First-principles data

Crystal; Symmetry; Functional; Atomic volume [Å3/atom]; experimental value
tetragonal NiIr2InB; P4/mmm; DFT-r2SCAN; 13.4; -
rhombohedral NiSc2GeO6; R3; r2SCAN+U; 10.6; -
trigonal Ba3Ca2Mg2Au4; P-3m1; DFT-r2SCAN; 32.3; -
monoclinic CaCu(SeO3)2 (calcium copper selenite); C2/c; r2SCAN+U; 14.2; -
orthorhombic KCaAlF6; Imma; DFT-r2SCAN; 14.1; -
rhombohedral LaPdO3; R-3c; DFT-r2SCAN; 12.8; LaPdO3 (Pnma): volume 12.86 Å³/atom (diffraction)
La6PTe5; C2/m; r2SCAN+rVV10; 32.7; -
Ta4Fe2C; Fd-3m; DFT-r2SCAN; 14.2; -